| Compound | Space group | System | Method | Result | expt. |
|---|---|---|---|---|---|
| Ga2SnGeS6 | Fdd2 | - | r²SCAN | unit-cell parameter a 7.233 Å; c-axis lattice parameter 11.844 Å | a = 7.229, b = 45.366, c = 11.607 Å (298 K, diffraction, on the paper's own axes) |
| antifluorite Rb2S | Fm-3m | - | rev-vdW-DF2 | unit-cell parameter a 7.723 Å | a = 7.65 Å |
| Ag2In2GeSe6 | Cc | - | GGA-PBEsol | unit-cell parameter a 12.660 Å; lattice constant b 7.508 Å; c-axis lattice parameter 12.596 Å; lattice angle β 109.98 deg | a = 12.692, b = 7.492, c = 12.644 Å (on the paper's own axes) |
| In4Te3 | Pnnm | on the r2SCAN+rVV10 structure | LC-ωPBE | theoretical direct band gap 4.09 eV | band gap 0.48 eV |